DFT results

revTPSS predicts that L21 Co2FeGe has a Co spin magnetic moment m_s of 1.43 μB and a Fe spin magnetic moment m_s of 2.91 μB. When Co2FeGe (Fm-3m) is measured, the ordered moment is 2.56 μB (for Fe, 5 K, powder neutron diffraction).

GGA-PBE predicts that stannite-type Cu2CoSnS4 has a Co spin magnetic moment m_s of 1.95 μB.

optB86b-vdW predicts that rutile-type CoF2 has a Co spin magnetic moment m_s of 2.50 μB. When CoF2 (P42/mnm) is measured, the ordered moment is 2.57 μB (rutile, powder, for Co, neutron diffraction).

vdW-DF3-opt2 predicts that C2 Co1 Lu1 (space group Amm2) has a Co spin magnetic moment m_s of 0.00 μB.

revTPSS gives Co2SiO4 (space group Pnma) a Co spin magnetic moment m_s of 2.53 μB. Experiment gives it an ordered moment of 3.9 μB (for Co, 4.2 K, Co1 (4a) site, neutron diffraction).

rev-vdW-DF2 gives full-Heusler Co2FeGa a Co spin magnetic moment m_s of 1.21 μB and a Fe spin magnetic moment m_s of 2.76 μB.

HSE06+D3 predicts that Co3Al2Si3O12 garnet (remark: D3 may have made this false) has a Co spin magnetic moment m_s of 2.69 μB.

HSEsol gives CdCl2-type CoCl2 (space group R-3m) a Co spin magnetic moment m_s of 2.66 μB. In experiments on it, the ordered moment is 3 μB (rhombohedral, for Co, neutron diffraction).

PBE0 predicts that Co1 P1 S3 (space group C2/m) has a Co spin magnetic moment m_s of 2.61 μB. Measurements on Co1 P1 S3 (C2/m) find an ordered moment of 3.5 μB (monoclinic layered, single crystal, for Co, 10 K, single-crystal neutron diffraction).

GGA-PBEsol predicts that B2 Co3 Lu1 (space group P6/mmm) has a Co spin magnetic moment m_s of 0.00 μB.

OFR2 gives L12-ordered CoPt3 a Co spin magnetic moment m_s of 2.13 μB and a Pt spin magnetic moment m_s of 0.24 μB. Measurements on it find an ordered moment of 1.64 μB (Cu3Au type, for Co, atomically ordered) and an ordered moment of 0.26 μB (for Pt, polarized neutron diffraction).

revPBE predicts that C15 TaCo2 (space group Fd-3m) has a Co spin magnetic moment m_s of 0.41 μB.

GGA-PBEsol gives L21 Co2TiAl a Co spin magnetic moment m_s of 0.57 μB. In experiments on Co2TiAl (Fm-3m), the ordered moment is 0.35 μB (for Co).

optB86b-vdW predicts that B2 Co3 Y1 (space group P6/mmm) has a Co spin magnetic moment m_s of 0.00 μB.

LAK predicts that B1 Co2 (space group I4/mcm) has a Co spin magnetic moment m_s of 1.64 μB. As measured, it has an ordered moment of 0.76 μB (tetragonal I4/mcm, for Co, magnetization).

PBE0 predicts that spinel Co3S4 has a Co spin magnetic moment m_s of 2.45 μB.

PBE0 predicts that Heusler Co2TiSn (space group Fm-3m) has a Co spin magnetic moment m_s of 1.54 μB and a Ti spin magnetic moment m_s of 0.59 μB. Measurements on it find an ordered moment of 1.03 μB (for Co, Moment per Co).

PBE+U predicts that Co1 Fe2 O4 (space group Imma) has a Co spin magnetic moment m_s of 2.51 μB and a Fe spin magnetic moment m_s of 3.87 μB.

r²SCAN+D3 predicts that B1 Co1 (space group Pnma) has a Co spin magnetic moment m_s of 0.00 μB.

B3LYP gives alpha-Co2Si a Co spin magnetic moment m_s of 1.45 μB.

revPBE gives Ba2 Co1 O6 W1 (space group Fm-3m) a Co spin magnetic moment m_s of 2.53 μB. Experiment gives Ba2 Co1 O6 W1 (Fm-3m) an ordered moment of 2 μB (cubic double perovskite, rock-salt ordered, powder, for Co, 2 K, neutron diffraction).

optB86b-vdW predicts that Co2 Na7 O6 (space group C2/c) has a Co spin magnetic moment m_s of 2.35 μB and an O spin magnetic moment m_s of 0.27 μB.

HSE06+D3 gives Co1 Ga3 (space group P4_2/mnm) a Co spin magnetic moment m_s of 0.00 μB.

r²SCANh predicts that CoP (space group Pnma) has a Co spin magnetic moment m_s of 0.36 μB.